With r2SCAN, we obtain for ordered AlP0.75Sb0.25 (Cm) (strained +1.2% in shear between [010] and [001]) a computed E_g of 1.0 eV.
Calculations on MnPd3B2C2 (P-6m2) with LDA yield an electronic DOS in a window of about ±0.2 eV centered on the Fermi energy of 0.355 states/eV per atom, a spin polarisation of the electronic states near the Fermi level of 9.14 % and a max. atomic spin moment m_s of 1.441 μB.
Calculations on SrAlP (P4/nmm) with PBE yield an enthalpy of formation of -0.6 eV/atom.
Calculations on O3-NaCoO2 (R-3m) with WC yield a CBM effective mass of 1.08 mₑ.
With PBE, we obtain for SrPbTi2O6 (P4/mmm) (constrained to the SrPbSn2O6 lattice) a mean nearest-neighbour distance of 2.224 Å and a mean Ti-site bond distance (CN = 6) of 2.060 Å.
With PBEsol, we obtain for Cr2MoCN2 (Amm2) (pressurized to 2 GPa) a maximum distance from N to its first-shell neighbors of 2.108 Å and a volumetric strain of -0.530 %.
Calculations on Ag3Zn3InSn (Pm) with PBE (remark: doubtful: it includes the strain energy of another functional's geometry) yield an enthalpy of formation of 0.1 eV/atom.
Calculations on PrRe2Fe6Ni4 (Immm) with PBE yield a lattice constant a of 4.752 Å, a cell parameter along the b axis of 8.454 Å and a cell length c of 8.616 Å.
With r2SCAN, we obtain for K2IrF6 (P-3m1) a max. atomic spin moment m_s of 0.520 μB, an electronic DOS in a window of about ±0.2 eV centered on the Fermi energy of 0.788 states/eV per atom and a spin polarisation of the electronic states near the Fermi level of -99.91 %.
Calculations on Cu3TaAs2I2 (Cmm2) with r2SCAN (remark: doubtful) yield a CBM effective mass of 1.24 mₑ.
Calculations on La2PN (P4/mmm) with HSE06 yield a computed direct band gap of 0.194 eV.
With PBE, we obtain for cubic GaN a longitudinal wave speed c_L in a polycrystal of 7.229 km/s, an aggregate shear-wave velocity V_S of 4.167 km/s and a Θ_D (elastic) of 605.7 K. When GaN (P63mc) is measured, the transverse speed of sound is 4.444 km/s (single crystal, average of measured single-crystal elastic constants) and the Debye temperature is 592 K (calorimetric, T→0 limit from published cryogenic heat capacities). When GaN (wurtzite, P63mc) is measured, the longitudinal speed of sound is 8 km/s.